First-principles data

compound & space group & case & theory & remark & result & observed \\
\hline
TaW2N3 & R32 & - & WC & - & density of states N(E) averaged over approximately EF ± 0.4 eV 0.459 states/eV per atom & - \\
BaPdO3 & P63mc & - & MS1 & - & volume per atom 15.4 A^3/atom & - \\
InN & - & -4.5% biaxial strain parallel to (10-10), zero out-of-plane strain & PBE0 & - & calculated minimum direct band gap 1.589 eV & unstrained InN (P63mc): band gap = 0.7 eV (approximate) \\
Ta3PtN & Pm-3m & - & HSE06 hybrid DFT & - & bulk modulus B 280 GPa & - \\
In3AlP3Sb & Pmm2 & (100) in-plane biaxial strain of +2% & PET-OMat-S+D3(BJ) (machine-learned potential) & - & volume per atom 27.0 A^3/atom & - \\
MoRh & Cmmm & - & r2SCAN+SOC & - & density of states N(E) averaged over approximately EF ± 0.4 eV 0.584 states/eV per atom & - \\
AgIn5Te8 & P-42m & - & GGA-PBEsol & - & E_f -0.25 eV per atom & formation enthalpy = -507 kJ/mol, or -0.375 eV per atom (at 298 K, by electromotive force measurements) \\
Al6N5P & P31m & - & GGA-PBEsol & - & bulk modulus B 172 GPa & - \\
K6Au2Se3S & R3 & - & PET-OMAD-S (machine-learned potential) & - & vt (polycrystal) 1.398 km/s; Debye temperature from elastic wave velocities 145.1 K & - \\
SrMg2Al2 & I4/mmm & - & PET-MAD-S 1.6 (machine-learned potential) & - & lowest Γ-point phonon frequency excluding acoustic modes (imaginary reported as negative) 24.19 1/cm & - \\
HfTiB4 & P6/mmm & - & WC & - & density of states N(E) averaged over approximately EF ± 0.2 eV 0.137 states/eV per atom & - \\
SrLi2SiTe4 & I-42m & (001) in-plane biaxial strain of +0.8% & PBEsol+D3(BJ) & - & strain-induced change in total energy 0.758 meV atom⁻¹; mean in-plane stress σ∥ (positive = tensile) 0.558 GPa & - \\
NaBeP & P-6m2 & - & r2SCAN meta-GGA & - & lowest Γ-point phonon frequency excluding acoustic modes (imaginary reported as negative) 152.2 1/cm & - \\
MgGeO3 & P21/m & +3.6% biaxial strain in the (001) plane & rVV10 & - & strain-induced change in total energy 22.46 meV atom⁻¹; mean in-plane stress σ∥ (positive = tensile) 7.890 GPa & - \\
GaBiO4 & Cmmm & +6.75% shear strain between [100] and [001] & GGA-PBEsol & without LO-TO splitting & highest Γ-point phonon frequency 679 1/cm & - \\
Ba2ZnGa & P4/mmm & - & PET-OMat-S (machine-learned potential) & - & bulk modulus B 23 GPa & - \\